Computed values

crystal, symmetry, case, experiment, theory, average volume per atom [A^3/atom]
AuNb, P4/nmm, -, -, MACE-MPA-0 (machine-learned potential), 18.3
Ag3Ge2Zn3, Pmm2, -, -, PBE, 17.2
GaO3Sc, R-3, "R-3-type order, 38% pairs of dissimilar atoms", -, PBEsol, 10.7
SiO2, P6222, at 6 GPa, SiO2 (P6222) at ambient pressure: volume 13.23 Å³/atom (diffraction), PBE, 13.6
galena (PbS), -, -, "volume 25.98 Å³/atom (200 K, diffraction)", revPBE, 28.0
Ba2NbO6Ru, P4/mmm, "ε_[110] = +2%, uniaxial", -, r2SCAN, 13.5
AlIn2P3, P3m1, "ε_[0001] = -1.6%, uniaxial", -, GFN1-xTB (tight binding), 24.4
YSc2In2N5, R3m, +1.5% biaxial strain in the (0001) plane, -, PET-MAD-S 1.6 (machine-learned potential), 12.7
InN5Sc2Y2, R3m, -, -, SevenNet-l3i5 (machine-learned potential), 13.1
4H-SZn, P63mc, "initial symmetry P63mc, configuration 2", "volume 19.81 Å³/atom (4-layer polytype, diffraction)", Stillinger-Weber (force field), 19.7
half-Heusler TiPtGe, F-43m, -0.8% biaxial strain in the (001) plane, -, PBE, 17.9
Ba2O6RuTa, P4/mmm, +1.2% isotropic strain within the (001) plane, -, PBEsol, 13.5
PtCuAl4, P4/mmm, -, -, PBE, 17.1
As3In4P, P-43m, "ε_[111] = +0.8%, uniaxial", -, GFN1-xTB (tight binding), 27.7
BiLi2NbO6, R3, +1.2% isotropic strain within the (0001) plane, -, PBE, 12.6
Ge4SSeTe2, C2/m, at 1 GPa, -, PET-OMat-S (machine-learned potential), 23.8
CoMo2, Fm-3m, at 4.5 GPa, -, AM05, 14.8
GaInNSb, Cm, -, -, vdW-DF-cx, 20.6
rock-salt ClLi, Fm-3m, -2% isotropic strain within the (110) plane, unstrained ClLi (Fm-3m): volume 17.00 Å³/atom (diffraction), PET-OMAD-S (machine-learned potential), 15.8
GeSi2, C2/m, "ε_[100] = +3%, uniaxial", -, PBE, 21.9
PdPtTa6, P4/mmm, -, -, PET-OMat-S (machine-learned potential), 17.4
GaGeLa, I-4m2, -, -, PBE, 23.7
Al3NPSb, P3m1, +1.5% uniaxial strain along [11-20], -, TPSS, 19.3
Ag2LaNdO4, I-4m2, -, -, MACE-MPA-0 (machine-learned potential), 16.6